Computed values

formula & space group & functional & volume [Å³/atom] & experiment \\
\hline
B4Ca3Mn3O15Y & No. 6 & r²SCAN+U & 11.0 & - \\
calcium arsenide Ca5As3 & No. 193 & r²SCAN+rVV10 & 25.9 & - \\
Hf2O9P2 & No. 64 & r2SCAN & 13.1 & - \\
alpha-O8V2Zn3 & - & HSE06 & 11.2 & - \\
yttrium rhodium silicide YRh3Si2 & No. 74 & r2SCAN & 15.7 & - \\
AgAlCl4 & I-4 & r²SCAN+rVV10 & 26.5 & - \\
B2O4Sr & No. 60 & r2SCAN & 12.3 & volume = 12.26 Å³/atom (293 K, diffraction) \\
FO6SbTa2 & No. 74 & r2SCAN & 14.2 & - \\
Cu2S3SiTeZn & No. 1 & r2SCAN & 19.9 & - \\
InMg2N4P & No. 31 & HSE06+D3 & 11.5 & - \\
yttrium magnesium chromium sulfide Y3Mg2CrS8 & No. 166 & r2SCAN & 23.2 & - \\
LuAl(BO3)2 & R-3 & HSE06 & 9.5 & - \\
barium iridium oxide Ba2IrO3 & No. 71 & r2SCAN & 17.5 & - \\
Ga4SnSb2Se & I-42m & r2SCAN & 27.9 & - \\
Er4GeTe3 & No. 65 & r2SCAN & 27.5 & - \\
Ba2In2Bi3 intermetallic & No. 63 & r2SCAN & 36.8 & - \\
ZrTi2 intermetallic & No. 191 & r2SCAN & 19.6 & - \\
magnesium nickel oxide Mg3NiO4 & No. 221 & r2SCAN & 9.2 & - \\
CHo2N2O2 & No. 164 & r²SCAN+rVV10 & 13.5 & - \\
SrMg4Ge3 & P4/mmm & r2SCAN & 22.6 & - \\
Pd3Se4 & R-3m & optB86b-vdW & 19.5 & - \\
rhodium copper antimonide Rh3Cu2Sb & No. 164 & r2SCAN & 14.0 & - \\
magnesium scandium chromium sulfide MgScCrS4 & No. 74 & r2SCAN & 20.2 & - \\
β-MoO4Zn & - & r²SCANh & 10.8 & MoO4Zn (P-1): volume = 14.27 Å³/atom (diffraction) \\